Computed values

Crystal	Space group	Case	Theory	Remark	Mean atomic volume [A^3/atom]	lab value
CaSnO2I2	#99	P = 2 GPa	PBE+D3(BJ)	-	21.3	-
MoPt2Si3	#26	-	DFT (r2SCAN)	-	14.7	volume 14.57 Å³/atom (293 K, diffraction)
HfSnO4	#65	-	PET-OMat-S+D3(BJ) (machine-learned potential)	-	12.5	-
Cs2SnBrClI4	#107	ε_biax = -1.5% in the (001) plane	DFT (PBEsol)	-	39.6	-
HfSeTe	P63mc	-	rev-vdW-DF2	-	27.7	-
ordered GeSe0.5Te0.5	#8	Cm-ordered, unlike-pair fraction 56%	DFT (r2SCAN)	-	26.0	-
CrMnSi2	Pmn21	-	DFT (PBEsol)	-	11.6	-
BaSrTi2O6	Amm2	-	PBE+U	doubtful	12.8	-
B2 RuGa	-	-	PET-OMAD-S (machine-learned potential)	-	13.3	volume 13.64 Å³/atom (diffraction)
YSc2In2N5	#44	ε_biax = +1% in the (001) plane	DFT (r2SCAN)	-	12.8	-
Y3Ni2Al7	#166	-	DFT (PBE)	-	18.1	-
WGeSi	I4mm	-	DFT (PBEsol)	-	14.1	-
VTiSi2	#65	-	DFT (LDA)	-	13.1	-
Ni3Au3Sn2	#6	ε_biax = +1% in the (001) plane	DFT (PBEsol)	-	15.5	-
PtPdGeSi	#31	+2% strain applied along the [001] axis	PET-OMat-S (machine-learned potential)	-	16.1	-
Li3SbNi2O6	#15	-	DFT (PBE)	-	9.9	Li3SbNi2O6 (C2/m): volume 9.40 Å³/atom (298 K, diffraction)